wolframite-type scandium orthotantalate (space group #13) was studied in MACE-MPA-0+D3(BJ) (machine-learned potential), where its average volume per atom equals 11.8 Å³/atom.

Within PET-OMAD-S (machine-learned potential), SnSi2 (space group I-4m2) is found to have an average volume per atom of 24.4 Å³/atom.

In the lab, CuAlS2 (I-42d) shows a volume of 18.38 Å³/atom (diffraction). Within r2SCAN, chalcopyrite copper aluminium disulphide is found to have an average volume per atom of 18.4 Å³/atom.

Within PBE, monoclinic GeCSi₂O₈ (space group #5) is found to have an average volume per atom of 12.4 Å³/atom.

trigonal cadmium zinc oxide (CdZnO₂) (space group #156) was studied in r2SCAN+D4, where its average volume per atom equals 13.8 Å³/atom.

Measurements on BaSn3 (P63/mmc) find a volume of 30.93 Å³/atom (120 K, diffraction). Within PET-OMAD-S (machine-learned potential), hexagonal BaSn₃ intermetallic (space group #194) is found to have an average volume per atom of 30.6 Å³/atom.

Cd2ZnS2Se (space group Imm2) was studied in PET-OMat-S (machine-learned potential), where its average volume per atom equals 25.2 Å³/atom.

Within PBE, cubic Co₄AlGa₃ intermetallic (space group #229) is found to have an average volume per atom of 11.9 Å³/atom.

Within PBEsol, TaNbN2 (space group P-6m2) is found to have an average volume per atom of 10.4 Å³/atom.

Within MACE-MPA-0 (machine-learned potential), Bi2AlGaO6 (space group R3) is found to have an average volume per atom of 12.1 Å³/atom.

Within PET-OMAD-S (machine-learned potential), orthorhombic tin silicide (SnSi₃) (space group #42) is found to have an average volume per atom of 24.5 Å³/atom.

trigonal mercury zinc selenide (HgZnSe₂) (space group #156) was studied in r2SCAN, where its average volume per atom equals 26.0 Å³/atom.

In experiments on LiAsSe2 (Cc), the volume is 21.74 Å³/atom (100 K, diffraction). monoclinic LiAsSe₂ (space group #12) was studied in PET-OMAD-S (machine-learned potential), where its average volume per atom equals 20.7 Å³/atom.

BaSrTi2O6 (space group Pmm2) was studied in SevenNet-0 (machine-learned potential), where its average volume per atom equals 12.9 Å³/atom.

When NiAsSe (P213) is measured, the volume is 16.66 Å³/atom (diffraction). cubic NiAsSe (space group #198) was studied in SevenNet-l3i5 (machine-learned potential), where its average volume per atom equals 16.8 Å³/atom.

Within WC, chalcopyrite CdSiAs2 (space group I-42d) is found to have an average volume per atom of 24.2 Å³/atom.

monoclinic PdSeS (space group #14) was studied in MACE-MPA-0 (machine-learned potential) (remark: doubtful: it relaxed to a cell whose proportions differ from the given one's by over 8%), where its average volume per atom equals 23.4 Å³/atom.

Experiment gives Si (Fd-3m) a volume of 20.02 Å³/atom (diffraction). c-elemental silicon was studied in optB88-vdW, where its average volume per atom equals 20.4 Å³/atom.

monoclinic Ge₂Si₃ (space group #12) was studied in MACE-MPA-0 (machine-learned potential), where its average volume per atom equals 21.4 Å³/atom.

orthorhombic dichromium pentoxide (space group #59) was studied in rev-vdW-DF2 (remark: doubtful), where its average volume per atom equals 12.8 Å³/atom.

monoclinic In₄HfGeSi₂O₁₄ (space group #8) was studied in MACE-MPA-0+D3(BJ) (machine-learned potential), where its average volume per atom equals 13.2 Å³/atom.

When Ge (Fd-3m) is measured, the volume is 22.63 Å³/atom (298 K, diffraction). diamond-cubic germanium (space group #227) was studied in GFN1-xTB (tight binding), where its average volume per atom equals 24.4 Å³/atom.

Within PBEsol+D3, monoclinic Ge₃Si₃N₈ (space group #6) is found to have an average volume per atom of 11.5 Å³/atom.

orthorhombic TiGeSi (space group #22) was studied in PET-MAD-S 1.6 (machine-learned potential), where its average volume per atom equals 14.8 Å³/atom.